DFT results

AM05 gives CaMnRuGe2 in I-4m2 (up-up-down spin configuration) a net spin moment of 0.18 μB per atom. HLE16 predicts that C14H16Cu2N8S4 in P-1 (at 2 GPa) has a net spin moment of 0.05 μB per atom. r²SCAN gives Ni2Mo3O8 in P63mc (biaxial ε_∥ = -1%, (0001) plane) (remark: doubtful: this method may have relaxed the cell to another structure than the given one) a net spin moment of 0.31 μB per atom. PBEsol gives Fe2NiPd in P4/nmm a net spin moment of 1.59 μB per atom. PBEsol gives Hf2MnCo3 in P63/mmc (remark: not the ground state) a net spin moment of 0.06 μB per atom. HISS predicts that MgVF6 in C2/m (biaxial ε_∥ = -1%, (100) plane) has a net spin moment of 0.12 μB per atom. vdW-DF-cx+SOC gives Fe4Pd4Pt5 in I4/m a net spin moment of 1.14 μB per atom. PBEsol gives AuMnO2 in R-3m a net spin moment of 1.00 μB per atom. PBEsol gives MnFe7 in I4/mmm a net spin moment of 1.95 μB per atom. PBEsol predicts that Fe2NiAl3 in P4/mmm (using the Fe2IrAl3 cell parameters) has a net spin moment of 0.15 μB per atom. PBEsol predicts that Fe2PtB2 in P4/mbm (using the Fe2NiB2 cell parameters) has a net spin moment of 0.51 μB per atom. r²SCAN+rVV10 predicts that VPt3 in P63/mmc (spins ferromagnetic) has a net spin moment of 0.28 μB per atom. Experiment gives VPt3 (Pm-3m) a saturation moment per atom of 0.025 μB (4.2 K, high-field magnetization to 150 kOe). vdW-DF2 gives Fe3CoPdMn in P3m1 (at 20 GPa) a net spin moment of 2.09 μB per atom. PBEsol gives Cs2LiFeC6N6 in Fm-3m a net spin moment of 0.06 μB per atom. PBE+U predicts that SrLa2FeO5 in I4/mcm has a net spin moment of 0.44 μB per atom. HSE06 gives Hf3Cr2In3 in Immm (AFM stacking of FM (010) layers) a net spin moment of 0.00 μB per atom. PBEsol+U predicts that GdPd2Si2 in I4/mmm (-4.5% axial strain in the [001] direction) has a net spin moment of 1.43 μB per atom. HISS predicts that Tl2CrFCl3 in Immm has a net spin moment of 0.57 μB per atom. WC gives FeAu in R-3m (magnetic ordering: ferromagnetic) a net spin moment of 1.42 μB per atom. r²SCAN predicts that SrV10O15 in Cmce (+1% uniaxial strain along [010]) (remark: doubtful) has a net spin moment of 0.20 μB per atom. SCAN predicts that CrWO3 in R-3c has a net spin moment of 0.92 μB per atom. LDA predicts that BaIrSiO6 in P312 (+6.75% shear strain between [0001] and [11-20]) has a net spin moment of 0.08 μB per atom. PBEsol predicts that FeIr8 in I4/mmm (biaxial ε_∥ = +2%, (001) plane) has a net spin moment of 0.17 μB per atom. vdW-DF-cx gives MgLa2MnO6 in R-3 a net spin moment of 0.30 μB per atom.